| compound | symmetry | system | functional | cell volume per atom [Å3/atom] | experiment |
|---|---|---|---|---|---|
| Pd3Si | Pnma | - | PBE | 14.9 | - |
| RbSiF5 | Pna21, No. 33 | - | r2SCAN | 14.9 | - |
| SrCa2TeO6 | P21/c, No. 14 | nonmagnetic calculation | r2SCAN | 13.9 | - |
| indium(III) antimonide (InSb) | Pa-3, No. 205 | - | PBEsol | 31.2 | InSb (F-43m): volume 33.85 Å³/atom (diffraction) |
| Rb2Mn6Se7 | C2/m, No. 12 | - | PBE | 30.2 | - |
| CsMnFeS3 | C2221 | - | r2SCAN | 26.9 | - |
| Li4ScMgBi3 | R3m, No. 160 | - | r²SCAN+rVV10 | 22.6 | - |
| Li3TaSe4 | P-43m | - | r²SCAN+rVV10 | 29.6 | - |
| CsRb(SCN)2 | Pmm2, No. 25 | - | PBEsol | 25.9 | - |
| NaLiPbO3 | C2/c | - | r2SCAN | 11.9 | - |
| LiNbMoO6 | P-421m | - | r2SCAN | 11.2 | - |
| IrSn | C2/m, No. 12 | - | PBE | 19.4 | IrSn (P63/mmc): volume 19.05 Å³/atom (diffraction) |
| U4NbN5 | I4/m, No. 87 | - | r2SCAN | 13.7 | - |
| SrCu4As2 | R-3m, No. 166 | - | LDA | 15.8 | volume 17.08 Å³/atom (diffraction) |
| CsCl-type CsF | Pm-3m | - | r²SCAN0 | 23.7 | CsF (Fm-3m): volume 27.11 Å³/atom (diffraction) |
| AgZn2InS4 | Pmn21, No. 31 | - | HSE06 | 22.2 | - |